Simulation summary

the lutetium scandium hafnium nitride Lu₃ScHfN₄ (space group Cm, No. 8) was studied in PET-OMat-S (machine-learned potential), where its formation energy equals -1.67 eV atom⁻¹.
Within GGA-PBEsol, In₄AlP₄As (space group I-4m2, No. 119) is found to have a formation energy of -0.26 eV atom⁻¹.
Within optB86b-vdW, the Ag-Ga-Al compound Ag₃GaAl₂ (space group Pmmn, No. 59) (remark: doubtful: it includes the strain energy of another functional's geometry) is found to have a formation energy of -0.06 eV atom⁻¹.
Within GGA-PBEsol, Pd₂Sn₂Te₇Se (space group P1, No. 1) is found to have a formation energy of -0.18 eV atom⁻¹.
Within SevenNet-l3i5 (machine-learned potential), the calcium lanthanum sulfide CaLaS₂ (space group P4/mmm, No. 123) is found to have a formation energy of -2.09 eV atom⁻¹.
the Co-In compound CoIn₄ (space group Pm-3m, No. 221) was studied in GGA-PBEsol, where its formation energy equals 0.06 eV atom⁻¹.
Within GGA-PBEsol, the hafnium zirconium aluminum nitride HfZr₅Al₂N₂ (space group Amm2, No. 38) is found to have a formation energy of -1.06 eV atom⁻¹.
When Hf2Rh (Fd-3m) is measured, the formation enthalpy is -201 kJ/mol, or -0.693 eV per atom (give or take 0.016). Ti2Ni-type Hf₂Rh was studied in LDA (remark: doubtful: it includes the strain energy of another functional's geometry), where its formation energy equals -0.57 eV atom⁻¹.
the strontium yttrium oxide SrY₂O₄ (space group Cmcm, No. 63) was studied in GGA-PBEsol, where its formation energy equals -3.43 eV atom⁻¹.
Ta3Nb4N7 (space group Amm2) was studied in PET-MAD-S 1.6 (machine-learned potential), where its formation energy equals -1.37 eV atom⁻¹.
Within LDA, the Nb-Sn compound Nb₂Sn (space group I4/mmm, No. 139) is found to have a formation energy of -0.21 eV atom⁻¹.
Within r2SCAN+SOC, the lanthanum palladium silicide LaPdSi₂ (space group Cmcm, No. 63) (remark: doubtful: it includes the strain energy of another functional's geometry) is found to have a formation energy of -0.90 eV atom⁻¹.
SrRuGa (space group P4/nmm) was studied in r²SCAN, where its formation energy equals -0.32 eV atom⁻¹.
ordered Mo₀.₇₅W₀.₂₅Pt (space group Fmm2, No. 42) was studied in BLYP (remark: doubtful: it includes the strain energy of another functional's geometry), where its formation energy equals -0.23 eV atom⁻¹.
A 2D sheet of cobalt platinum selenide CoPt₃Se₈ (space group R-3m, No. 166) (1 layer) was studied in PET-OMat-S (machine-learned potential) (remark: doubtful: it includes the strain energy of another functional's geometry), where its formation energy equals -0.34 eV atom⁻¹.
Within GGA-PBEsol, Zr₄AsN₂S (space group P-6m2, No. 187) is found to have a formation energy of -1.67 eV atom⁻¹.
the calcium lead sulfide CaPb₄S₅ (space group Immm, No. 71) was studied in LDA (remark: doubtful: it includes the strain energy of another functional's geometry), where its formation energy equals -0.94 eV atom⁻¹.
the titanium selenide TiSe₂ (space group R-3m, No. 166) was studied in HSE06+D3(BJ) (remark: doubtful: it includes the strain energy of another functional's geometry), where its formation energy equals -1.25 eV atom⁻¹.
the Ag-Cu compound Ag₃Cu₇ (space group R-3m, No. 166) was studied in PET-OMAD-S (machine-learned potential), where its formation energy equals 0.09 eV atom⁻¹.
Within GGA-PBEsol, the zinc mercury vanadium oxide Zn₃HgV₄O₁₄ (space group C2, No. 5) is found to have a formation energy of -1.96 eV atom⁻¹.
the Ni-Au-Zn compound NiAuZn₃ (space group P2₁/m, No. 11) was studied in r²SCAN, where its formation energy equals -0.16 eV atom⁻¹.
A 2D sheet of ordered HfSe₁.₅Te₀.₅ (space group Pm, No. 6) (1 layer) was studied in r2SCAN+D3(BJ), where its formation energy equals -1.32 eV atom⁻¹.
Within GGA-PBEsol, the aluminum sulfide AlS (space group Pnnm, No. 58) is found to have a formation energy of -0.81 eV atom⁻¹.
Within PET-OMat-S (machine-learned potential), the lithium carbide LiC₆ (space group P6/mmm, No. 191) is found to have a formation energy of -0.15 eV atom⁻¹.